Simulation summary

Task: estimate the PBEsol result for SnGeSb$_4$Se$_8$ (Cm, No. 8).
Answer: formation energy -0.22 eV per atom

Q: What does optB88-vdW give for Ni$_2$Pt$_3$MnFe$_2$ (Pmmm, No. 47)?
A: The density of states within about 0.2 eV of the Fermi level is 0.905 states/eV per atom, the spin polarisation near the Fermi level is -26.31 % and the largest spin moment on one atom is 3.208 μB.

Task: estimate the r2SCAN result for Heusler FeCo$_2$Ge.
Answer: net magnetic moment 1.50 μB per atom
Measurements on it find a saturation moment per atom of 1.385 μB (full-Heusler).

Q: What does PBEsol give for MnCo$_2$Fe$_3$ (P-3m1, No. 164) (+2% (10-10) biaxial strain, out-of-plane dimension fixed)?
A: The mean distance to the nearest neighbour is 2.429 Å, the shortest distance from Co to its first shell of neighbours is 2.429 Å and the longest distance from Co to its first shell of neighbours is 2.480 Å.

Task: estimate the PET-OMAD-S (machine-learned potential) result for WLi$_4$O$_4$ (I4/m, No. 87).
Answer: volume 10.0 Å³ per atom

Q: What does LDA give for β-quartz GeO2 (P6222) (remark: doubtful)?
A: The hole mass (harmonic mean over directions) is 3.056 m_e.

Q: What does PBE give for Ti$_4$CaS$_8$ (R-3m, No. 166) (+2% strain along [11-20], no Poisson relaxation) (remark: doubtful)?
A: The density of states within about 0.4 eV of the Fermi level is 0.486 states/eV per atom.

Task: estimate the rVV10 result for Ta$_3$Hf$_2$C$_5$ (C2/m, No. 12) (remark: doubtful: it includes the strain energy of another functional's geometry).
Answer: formation energy -0.75 eV per atom

Task: estimate the LDA result for V$_2$Co (Fm-3m, No. 225).
Answer: calculated band gap 0.00 eV

Task: estimate the PET-OMat-S (machine-learned potential) result for FePt$_2$Co (R-3m, No. 166).
Answer: volume 13.8 Å³ per atom

Q: What does PBEsol give for Zr$_2$PbSrO$_6$ (P4/mmm, No. 123)?
A: The volume is 14.2 Å³ per atom.

Task: estimate the GW (G₀W₀@PBE) result for ordered Zr$_{0.75}$Hf$_{0.25}$O$_2$ (P-4m2, No. 115) (+2.25% (001) biaxial strain, out-of-plane dimension fixed).
Answer: calculated band gap 5.25 eV

Task: estimate the PBEsol result for gallium antimonide-I.
Answer: bulk modulus 51 GPa
In experiments on it, the bulk modulus is 57.92 GPa.

Q: What does PBEsol give for NbGeO4 (P2/c)?
A: The formation energy is -2.20 eV per atom.

Task: estimate the PBE result for AlB$_2$N$_3$ (Imm2, No. 44) (under +0.75% shear between [010] and [001]).
Answer: lowest optical phonon at the zone centre (negative if imaginary) 352.9 cm⁻¹, mean electronic relative permittivity 4.780 and long-wavelength refractive index (mean over directions) 2.186

Q: What does PBEsol give for 9R lithium (remark: without LO-TO splitting)?
A: The highest zone-center phonon frequency is 283 cm⁻¹.

Task: estimate the PBEsol result for cesium hexafluorostannate (P-3m1, No. 164).
Answer: elastic constant C33 35.43 GPa, elastic constant C44 13.40 GPa, Poisson's ratio (Hill average) 0.288, longitudinal speed of sound in a polycrystal 3.032 km/s, transverse speed of sound in a polycrystal 1.654 km/s and elastic Debye temperature 205.7 K

Task: estimate the rev-vdW-DF2 result for PtSeTe (P3m1, No. 156).
Answer: bulk modulus 59 GPa

Task: estimate the PBEsol result for ordered InP$_{0.5}$As$_{0.5}$ (R3m, No. 160).
Answer: volume 27.2 Å³ per atom

Q: What does HSE06@PBE give for ordered Ge$_{0.125}$Si$_{0.875}$ (Amm2, No. 38) (pressurized to 4.5 GPa)?
A: The calculated band gap is 0.97 eV.

Task: estimate the SCAN result for BaFe2TiO6 (R3) (+2% uniaxial strain along [0001], other dimensions held) (remark: doubtful).
Answer: mean electron effective mass 6.03 electron masses

Task: estimate the PBE result for GeSi$_2$ (C2/m, No. 12) (+1.5% uniaxial strain parallel to [100]).
Answer: volume 21.7 Å³ per atom

Q: What does PBEsol give for SnMg$_2$SiP$_4$ (C2, No. 5)?
A: The hole mass (harmonic mean over directions) is 0.328 m_e.

Q: What does PBEsol give for manganese aluminate spinel (biaxially strained by -0.8% in the (001) plane)?
A: The volume is 9.7 Å³ per atom.